Calculated properties

When TaNi3Al2 in P-3m1 is calculated with r2SCAN, the net magnetic moment is 0.00 μB per atom. When YRhTe in F-43m (compare: mixture) is calculated with BEEF-vdW, the formation energy in BEEF-vdW is -1.082 eV per atom, the spread of the formation energy over BEEF-vdW's ensemble is 0.164 eV per atom, the spread of the energy above the mixture of its competing phases is 73 meV per atom and the share of the ensemble in which it lies below the mixture of its competing phases is 66 %. When ZnSc2S4 thiospinel is calculated with HSE06 with spin-orbit coupling, the excess of the least direct gap over the band gap by HSE06 with spin-orbit coupling is 0.00 eV and the narrowing of HSE06's band gap by spin-orbit coupling is 0.04 eV. When Ba2PdMoO6 in Fm-3m is calculated with r2SCAN+U, the density is 6.80 g/cm³ and the energy above competing phases is 74 meV/atom. When Li2MgGeSe4 in Pmn2_1 is calculated with PBE, the net magnetic moment is 0.00 μB per atom. We ran r2SCAN on Sc4Be3Ge4 in R3m and found that its formation energy is -0.67 eV per atom. We ran rev-vdW-DF2 on PbSnBr4 in P2_1 and found that its density is 5.45 g/cm³. We ran r2SCAN+U on Li13Co6RuO20 in P1 and found that its largest atomic moment is 1.39 μB and its lead of parallel spins over the best other order is -5 meV per magnetic atom. We ran an independent-particle absorption spectrum (r2SCAN, shifted to HSE06's gap) on gallium tantalate in Cmmm (gap: HSE06, wavelength: 589, thickness: 500) and found that its Abbe number is 32.7. We ran r2SCAN+rVV10 on CaMgBiI in P-3m1 and found that its exfoliation energy is 10.7 meV/Å². When Mn2Pt2Al in I4/mmm is calculated with r2SCAN, the density is 12.00 g/cm³, the cohesive energy is 5.02 eV/atom and the states at Fermi level is 0.325 per eV per atom. When K2TcCl6 in Fm-3m is calculated with r2SCAN+rVV10, the volume is 25.4 Å³ per atom. We ran r2SCAN on NbMoH2 in Pmna (no spin) and found that its bulk modulus is 210 GPa. When Ca3Bi6Te2Cl8 in R-3m is calculated with r2SCAN+rVV10, the density is 5.28 g/cm³, the energy above competing phases is 65 meV/atom and the cohesive energy is 3.46 eV/atom. When AlP3O9 in R32 is calculated with r2SCAN, the electronic permittivity by r2SCAN is 2.09. We ran r2SCAN fit to orders, Monte Carlo on LiMnAs in F-43m (transition: Néel) and found that its Néel temperature by the fit to orders is 125 K. Experiment gives LiMnAs (P4/nmm) a Néel temperature of 374 K. When magnesium dichromate in C2 is calculated with PBE, the net magnetic moment is 0.00 μB per atom. When CdInCrS4 in Imma is calculated with r2SCAN, the calculated least direct gap is 1.79 eV. We ran r2SCAN on potassium heptafluoroprotactinate(V) in C2/c and found that its volume is 15.3 Å³ per atom. Experimentally, it has a volume of 15.44 Å³/atom (diffraction). When NiSiP in P213 is calculated with r2SCAN, the density is 4.67 g/cm³, the energy above competing phases is 269 meV/atom, the cohesive energy is 4.37 eV/atom and the states at Fermi level is 0.59 per eV per atom. When barium thorate in Imma is calculated with r2SCANh, the volume is 18.3 Å³ per atom. Experimentally, BaThO3 (Pm-3m) has a volume of 17.98 Å³/atom (diffraction). We ran r2SCAN on B2 strontium sulfide and found that its formation energy is -2.16 eV per atom. Measurements on SrS (Fm-3m) find a formation enthalpy of -452.3 kJ/mol (298 K). When NdMg4Te5 in P-6m2 is calculated with r2SCAN+rVV10, the volume is 27.2 Å³ per atom. We ran r2SCAN+U on chromia in Pccn and found that its volume is 9.7 Å³ per atom. When Cr2O3 (R-3c) is measured, the volume is 9.66 Å³/atom (diffraction). We ran HSE06 on α-PbF2 in Pnma and found that its calculated band gap is 5.67 eV. Experimentally, PbF2 (Fm-3m) has a band gap of 5.84 eV (298 K, reflectance). When CaYRh2 in P4/mmm is calculated with r2SCAN, the net magnetic moment is 0.00 μB per atom. When Tl2Cd2Te3 in P-4m2 is calculated with r2SCAN, the density is 6.86 g/cm³, the energy above competing phases is 47 meV/atom and the cohesive energy is 2.30 eV/atom. When Ba2N2(CN2) in C2/m is calculated with r2SCAN, the formation energy is -0.80 eV per atom. We ran PBE on NiBeB2 in Amm2 and found that its shear modulus is 73 GPa and its Young's modulus is 195 GPa. When CaHfO3 in Cmcm is calculated with r2SCAN+rVV10, the density is 7.19 g/cm³, the energy above competing phases is 61 meV/atom and the cohesive energy is 7.14 eV/atom. When silver tetrafluoroaurate in I4/mcm is calculated with an optimally tuned hybrid with spin-orbit coupling, the calculated band gap is 4.50 eV. We ran r2SCAN on Mg9Tl2Pb2 in P4/mmm and found that its density is 5.30 g/cm³, its energy above competing phases is 29 meV/atom, its cohesive energy is 2.02 eV/atom and its states at Fermi level is 0.19 per eV per atom.